{"compound": "(110)-oriented LuZnGaO4 surface", "space_group": "P4122", "method": "DFT-r2SCAN", "E_vac − E_VBM [eV]": 5.62}
{"compound": "KCuSc2S4", "space_group": "R3m", "method": "r²SCAN+rVV10", "shear modulus [GPa]": 38, "Young's modulus [GPa]": 97}
{"compound": "IrGe", "space_group": "Pnma", "method": "DFT-PBEsol", "total magnetic moment per atom [μ_B/atom]": 0.00}
{"compound": "LiHg22Cd8CmS32", "space_group": "P-42m", "method": "r²SCAN+rVV10", "formation energy per atom [eV atom⁻¹]": -0.44}
{"compound": "Cs2PbZnO4", "space_group": "Pca21", "system": "spin-paired calculation", "method": "DFT-r2SCAN", "mean atomic volume [A^3/atom]": 20.3}
{"compound": "TcCd7As16", "space_group": "I222", "method": "DFT-HSE06", "computed electronic band gap [eV]": 0.92}
{"compound": "BaHfSe3", "space_group": "Pnma", "system": "(100) surface", "method": "r²SCAN+rVV10", "E_vac − E_VBM [eV]": 5.93}
{"compound": "Si19C20", "space_group": "P31m", "method": "DFT-r2SCAN", "high-frequency dielectric constant ε∞ (r2SCAN)": 6.64}
{"compound": "K2LiGdH6", "space_group": "Fm-3m", "method": "an estimate of Ce³⁺'s light (r²SCAN+U ΔSCF and a learned potential's force constants)", "remark": "in a strongly distorted host", "estimated Stokes shift for trivalent cerium [eV]": 0.31, "estimated PL linewidth of each Ce(III) doublet component at T = 300 K [meV]": 324}
{"compound": "LaRhSi2", "space_group": "Cmcm", "method": "DFT-r2SCAN", "mean atomic volume [A^3/atom]": 19.3}
{"compound": "MnGe2O6", "space_group": "P42/mnm", "method": "DFT-HSE06", "bulk modulus K at the HSE06 level [GPa]": 257, "elastic shear modulus μ at the HSE06 level [GPa]": 151, "Young's modulus calculated with HSE06 [GPa]": 378}
{"compound": "CsTa2O5F", "space_group": "I-4m2", "method": "DFT-HSE06", "computed lowest direct bandgap [eV]": 5.45}
{"compound": "CrMo7S14", "space_group": "R3", "method": "r²SCAN+rVV10", "total magnetic moment per atom [μ_B/atom]": 0.00}
{"compound": "In4PbBi2Te", "space_group": "P4mm", "method": "r²SCAN+rVV10", "D_calc [g/cm³]": 8.32, "energy relative to competing phases [meV/atom]": 75, "cohesive energy (E_coh) [eV atom⁻¹]": 2.73, "D(EF) [per eV per atom]": 0.41}
{"compound": "Hf2PS2", "space_group": "R-3m", "method": "r²SCAN+rVV10", "computed electronic band gap [eV]": 0.00}
{"compound": "SrTh(BO3)2", "space_group": "Pmc21", "method": "DFT-HSE06", "low-frequency dielectric constant": 15.3}
{"compound": "BaLu2Te4", "space_group": "Pnma", "method": "HSEsol", "computed lowest direct bandgap [eV]": 1.21, "computed Eg^SOC [eV]": 0.95, "D_calc [g/cm³]": 7.09, "energy relative to competing phases [meV/atom]": -43}
{"compound": "NaZn3GaS5", "space_group": "P212121", "method": "r²SCAN+rVV10", "shear modulus [GPa]": 31, "Young's modulus [GPa]": 80}
{"compound": "GdB3O6", "space_group": "R3", "method": "DFT-r2SCAN", "mean atomic volume [A^3/atom]": 8.2, "measured": "GdB3O6 (C2/c): volume 9.81 Å³/atom (diffraction)"}
{"compound": "KV3Te3", "space_group": "P-1", "method": "r²SCAN+rVV10", "D_calc [g/cm³]": 5.26, "energy relative to competing phases [meV/atom]": 16, "cohesive energy (E_coh) [eV atom⁻¹]": 4.01}
{"compound": "Li7NbO6", "space_group": "R3", "method": "DFT-r2SCAN", "mean atomic volume [A^3/atom]": 9.1}
{"compound": "BaNdON", "space_group": "P4/nmm", "method": "DFT-r2SCAN", "shear modulus [GPa]": 24, "Young's modulus [GPa]": 65}
{"compound": "ZrZnGa2", "space_group": "P4/mmm", "method": "DFT-r2SCAN", "D_calc [g/cm³]": 7.44, "energy relative to competing phases [meV/atom]": -12, "cohesive energy (E_coh) [eV atom⁻¹]": 3.74, "D(EF) [per eV per atom]": 0.22}
{"compound": "Li4Ca4Si2S5", "space_group": "P-3m1", "system": "point defect V_{S}", "method": "the study of a defect in HSE06 (with r²SCAN's lattice and size correction)", "HSE06 donor charge transition level below the conduction band minimum [eV]": 0.83, "HSE06 depth of the defect's deepest level from the nearer band edge [eV]": 0.64}
{"compound": "BaYS2", "space_group": "R-3m", "method": "DFT-PBEsol", "shear modulus [GPa]": 42, "Young's modulus [GPa]": 106}
{"compound": "Zn3Ge2Te6", "space_group": "P3m1", "method": "r²SCAN+rVV10", "mean atomic volume [A^3/atom]": 28.1}
{"compound": "tetragonal Ba2YCu3O6", "method": "DFT-r2SCAN", "site magnetic moment (max.) [Bohr magnetons]": 0.50, "μ0M [T]": 0.00, "magnetic energy difference ΔE = E_other − EFM (lowest-energy other order) [meV per magnetic atom]": -63, "measured": "ordered moment 0.64 μB (tetragonal, for Cu, Cu(2) plane site, neutron diffraction)"}
{"compound": "K4IrCuSn9", "space_group": "I4mm", "method": "r²SCAN+rVV10", "total magnetic moment per atom [μ_B/atom]": 0.00}
{"compound": "Rb2CuNbTe4", "space_group": "C2", "system": "neutral Cu vacancy, Cu-rich", "method": "r²SCAN+rVV10", "defect formation enthalpy ΔHf [eV]": 1.17}
{"compound": "Sc5Ge4", "space_group": "P41212", "method": "DFT-r2SCAN", "formation energy per atom [eV atom⁻¹]": -0.93}
{"compound": "K2ZnCoO4", "space_group": "Pc", "method": "DFT-r2SCAN", "formation energy per atom [eV atom⁻¹]": -1.48}
{"compound": "SrY6ThON7", "space_group": "P4/mmm", "method": "r²SCAN+rVV10", "D_calc [g/cm³]": 6.59, "energy relative to competing phases [meV/atom]": 44, "cohesive energy (E_coh) [eV atom⁻¹]": 6.52, "D(EF) [per eV per atom]": 0.12}